Simulation summary

O₇P₂V (No. 43) / r2SCAN+U / calculated direct band gap 2.55 eV
CdNaS₃Sb (No. 15) / r²SCAN / calculated direct band gap 2.17 eV
AlCd₂LiO₄ (No. 82) / r2SCANh / calculated direct band gap 2.93 eV / density 5.29 g/cm³ / ΔE vs. competing phases 78 meV per atom
BaBr₃Cs (No. 63) / HSEsol / calculated direct band gap 5.63 eV / density 4.02 g/cm³ / ΔE vs. competing phases 41 meV per atom; vs experiment: BaBr3Cs (phase not stated): density 3.8 g/cm³ (single crystal, Eu-doped)
Al₂B₂BaO₇ (No. 155) / HSE / calculated direct band gap 6.42 eV / density 3.02 g/cm³ / ΔE vs. competing phases -2 meV per atom; vs experiment: optical gap 6.19 eV
BaHgO2 (P6322) / HSE / calculated direct band gap 3.89 eV / calculated fundamental gap including spin–orbit effects 3.72 eV
AuHgI₃ (No. 9) / HSE / calculated direct band gap 2.53 eV
AsCsO₃ (No. 20) / HSE / calculated direct band gap 5.61 eV
Tl2Co3Se4 (Ibam) / r²SCAN / calculated direct band gap 0.79 eV
Lu₂O₆ (No. 194) / HSE / calculated direct band gap 4.49 eV
ZrCuSiAs-type AsLaMnO (No. 129) / HSE / calculated direct band gap 1.77 eV; vs experiment: band gap 1.0 eV (approximate)
Cd₂CsLaS₄ (No. 166) / HSE / calculated direct band gap 2.85 eV